First-principles data

Calculations on a Zn dopant on an Ir site in Co3Ir (P63/mmc, #194) (1/6 substitution) with LAK yield a density of electronic states g(E) within roughly 0.4 eV on either side of the Fermi level of 0.716 states/eV per atom, a spin polarization around the Fermi energy of -64.81 %, a total spin moment m_s of the cell of 39.1 Bohr magnetons and a maximum local spin moment of 2.052 Bohr magnetons.
Measurements on Cr2Se3 (R-3) find an ordered moment of 2.6 μB (for Cr, 6.5 K, quoted from the magnetic structure study of Adachi et al.). Calculations on chromium(III) selenide (R-3, #148) with DFT-LDA yield a spin polarization around the Fermi energy of 9.21 % and a maximum local spin moment of 2.964 Bohr magnetons.
Calculations on a free-standing 2D crystal of Si3H (H → F in the outermost H layer) with PBE0@PBE yield a calculated band gap of 2.15 eV.
Experiment gives PtFe (P4/mmm) a formation enthalpy of -45.9 kJ/mol (give or take 0.02). With DFT-LDA, we obtain for L10 PtFe (remark: doubtful: it includes the strain energy of another functional's geometry) a ΔH_f of -0.13 eV/atom.
Calculations on a (111) slab of L12 TiZn3 (4.5 Å thick film) with GGA-PBEsol yield a nearest-neighbor distance averaged over all atoms of 2.568 Å, a distance between the top and bottom atomic planes of the slab of 2.624 Å and a min. internuclear distance of 2.566 Å.
With SCAN, we obtain for SnSi3C4 (R3m) (under -0.5% of biaxial strain in the (111) plane (on the ordered crystal's own axes)) a calculated width of the largest electronic gap close to E_F of 2.035 eV and a calculated electronic gap between occupied and empty levels of 2.035 eV.
Calculations on a neutral O-site vacancy (next to 2 Ti and 1 V) in TiVO4 (Cmmm, #65) (vs. pure elements, 24 atoms/cell) with WC (remark: doubtful: it includes the strain energy of another functional's geometry) yield an E_f of 4.44 eV.
Calculations on ordered Sn0.2Si0.4Ge0.4 (Cm, #8) with MACE-MPA-0 (machine-learned potential) yield an average volume per atom of 24.0 A^3/atom.
Calculations on a free-standing 2D crystal of PbSb2Te4 with GGA-PBE yield an electron affinity of 4.42 eV.
As measured, CdS (P63mc) has an electron affinity of 4.8 eV (single crystal, photoemission). Calculations on a (10-10) slab of cadmium sulfide (P63/mmc, #194) (9.9 Å thick film) with GGA-PBEsol yield an electron affinity of 5.02 eV.
With DFT-LDA, we obtain for a (010) slab of SiGe2N4 (P21/m, #11) (7.6 Å thick film) a calculated band gap of 1.02 eV.
With HSEsol, we obtain for Sn3Si5Ge8 (P1) a calculated width of the largest electronic gap close to E_F of 0.581 eV and a calculated electronic gap between occupied and empty levels of 0.581 eV.
Calculations on the (11-20) surface of GaAlNP (R3m) (3.5 Å film) with GGA-PBE yield an electron affinity of 3.44 eV.
With optB86b-vdW, we obtain for the (100) surface of WMoGe2Si2 (C2/m) (4.0 Å film) a vacuum work function of 4.58 eV.
Calculations on a neutral Ga-site vacancy (site 1 of 2) in Ga2ScN3 (P63mc, #186) (vs. pure elements, 48 atoms/cell) with r2SCAN+D3(BJ)-ATM yield an E_f of 7.45 eV.
With vdW-DF-C09, we obtain for a (10-10) slab of BaTl2 (P63/mmc, #194) (9.1 Å thick film) a vacuum work function of 3.74 eV.